Calculated properties

DFT (PBEsol) predicts that L12 Fe₃Pt has a magnetic moment of 2.0 Bohr magnetons per atom. As measured, Fe0.75Pt0.25 (alloy, Fm-3m) has a saturation moment per atom of 2.2 μB (magnetization).

PBE+D4 gives body-centered cubic rubidium a compression modulus of 3 GPa. In the lab, Rb (Im-3m) shows a bulk modulus of 2.6 GPa (cubic, 298 K).

DFT (LDA) gives hexagonal HfN₄Zr₃ (P-6m2) (-2.25% (0001) biaxial strain, out-of-plane dimension fixed) (remark: doubtful: the k-mesh, or the interpolation on it, may be too coarse) a density of states within about 0.2 eV of the Fermi energy of 0.284 states/eV per atom.

PET-OMAD-S (machine-learned potential) gives monoclinic Ge₂Si₂Ti₃Zr (Pm) a G_H of 82.41 GPa, an aggregate Young's modulus Y (VRH) of 205.4 GPa, a Poisson's ratio from the Hill-averaged bulk and shear moduli of 0.246, a v_L (polycrystal) of 6.532 km s⁻¹, an isotropic aggregate V_S of 3.789 km s⁻¹ and a Debye temperature (elastic) of 499.2 K.

DFT (r2SCAN) gives Sr2Mn2VF12 (P-1) a magnetic moment of 0.6 Bohr magnetons per atom.

DFT (PBEsol) predicts that orthorhombic AsMg₃P (Pmm2) (under biaxial strain of +2% in the (001) plane) has a volume per atom of 23 Å3/atom.

DFT (PBEsol) predicts that rhombohedral Mg₄S₅Se₃Zn₄ (R3m) has a volume per atom of 22 Å3/atom.

DFT (PBEsol) predicts that rhombohedral Al₃GaMgO₈Zn (R3m) (under biaxial strain of +1.6% in the (0001) plane) has a strain component in the direction normal to (0001) of -0.891 %.

DFT (PBEsol) gives monoclinic CoPt₃Si₄ (Pm) (+1.5% (001) biaxial strain, out-of-plane dimension fixed) a density of states within about 0.2 eV of the Fermi energy of 0.275 states/eV per atom, an E(ε) − E(0) of 8.864 meV atom⁻¹ and an average in-plane stress (σ_xx + σ_yy)/2 (tensile > 0) of 6.549 GPa.

PET-OMAD-S (machine-learned potential) predicts that cubic AsNbSe₈Tl₆ (P-43m) (under biaxial strain of -1% in the (001) plane) has an E(ε) − E(0) of 0.786 meV atom⁻¹ and an average in-plane stress (σ_xx + σ_yy)/2 (tensile > 0) of -0.436 GPa.

PET-MAD-S 1.6 (machine-learned potential) gives In6SbAs2P3 (P31m) (-1% biaxial strain in the (0001) plane) a volume per atom of 28 Å3/atom.

DFT (r2SCAN) predicts that MnNbO4 (P2/c) (remark: not the ground state) has a mean Mn-site bond distance (CN = 6) of 2.016 Å.

PET-OMat-S (machine-learned potential) predicts that tetragonal HfO₈VZr₂ (P-4m2) (remark: without LO-TO splitting) has a highest-frequency Γ mode without LO–TO splitting of 663 cm^-1.

r²SCAN+rVV10 gives hexagonal Ga₂SSe (P-6m2) (under biaxial strain of -1.2% in the (0001) plane) a strain component in the direction normal to (0001) of 0.615 %.

SevenNet-l3i5 (machine-learned potential) predicts that orthorhombic Ag₂NiPd (Pmmm) (under biaxial strain of -0.8% in the (010) plane) has an E(ε) − E(0) of 0.943 meV atom⁻¹ and an average in-plane stress (σ_xx + σ_yy)/2 (tensile > 0) of -1.221 GPa.

DFT (PBEsol) gives Ga3AlP2As2 (P3m1) a volume per atom of 21 Å3/atom.